orthorhombic LiV2O4 (Pmc21, orthorhombic) | r2SCAN | formation energy per atom: -2.62 eV per atom
Na2BeGe3 (Pmma) | r²SCAN+rVV10 | formation energy per atom: -0.09 eV per atom
Pb3(IO3)2F4 (C2/m) | r²SCAN+rVV10 | formation energy per atom: -1.38 eV per atom
LiSrGaAs2 (Cmme) | r2SCAN | formation energy per atom: -0.88 eV per atom
orthorhombic TlSrTaO4 (Cmc21, orthorhombic) | HSE06 | formation energy per atom: -2.52 eV per atom
rhombohedral Li2ZrTeO6 (R3, rhombohedral) | r2SCAN | formation energy per atom: -2.30 eV per atom
orthorhombic CsTl2VS4 (Ama2, orthorhombic) | PBE | formation energy per atom: -0.81 eV per atom
orthorhombic Cs2Ta3O5Cl7 (Amm2, orthorhombic), treated as non-magnetic | rev-vdW-DF2 | formation energy per atom: -2.28 eV per atom
Zr2Se3Br (P-3m1) | r²SCAN+rVV10 | formation energy per atom: -1.53 eV per atom
KBF4 (Ama2) | PBE | formation energy per atom: -3.02 eV per atom [experiment: KBF4 (Pnma): formation enthalpy = -1881.5 kJ/mol (298 K)]
monoclinic LiCrVO4 (P2/m, monoclinic) | r²SCAN+U | formation energy per atom: -2.31 eV per atom
tetragonal Ba3ScS4Cl (I4/mcm, tetragonal) | r2SCAN | formation energy per atom: -2.44 eV per atom
KCaI3 (Cmcm) | r2SCAN | formation energy per atom: -1.81 eV per atom
orthorhombic TlAuI2 (Pnnm, orthorhombic) | HSE06 | formation energy per atom: -0.46 eV per atom
orthorhombic TiRhAl (Pnma, orthorhombic) | r2SCAN | formation energy per atom: -0.84 eV per atom
Ce2Fe15Ga2 (R-3m) | r2SCAN | formation energy per atom: 0.00 eV per atom
triclinic TlThF5 (P-1, triclinic) | r2SCAN | formation energy per atom: -3.73 eV per atom
monoclinic Ti2I3Cl3 (Cm, monoclinic) | r²SCAN+U | formation energy per atom: -1.38 eV per atom
cubic BiSI (F-43m, cubic) | r2SCAN | formation energy per atom: -0.48 eV per atom [experiment: BiSI (Pnma): formation enthalpy = -121.7 kJ/mol, or -0.4204 eV/atom (powder, 298 K, EMF of concentration cells)]
orthorhombic BaMnP2 (Imm2, orthorhombic) | r2SCAN | formation energy per atom: -0.95 eV per atom
orthorhombic CsCuTiSe3 (Cmcm, orthorhombic) | r²SCAN+rVV10 | formation energy per atom: -1.15 eV per atom
monoclinic PbI2 (Cm, monoclinic) | PBE | formation energy per atom: -0.60 eV per atom [experiment: PbI2 (P-3m1): formation enthalpy = -175 kJ/mol (298 K)]
monoclinic Li4Sr3Ge2N6 (C2/m, monoclinic) | r2SCAN | formation energy per atom: -0.73 eV per atom
Na2PbF4 (Fd-3m) | r2SCAN | formation energy per atom: -2.71 eV per atom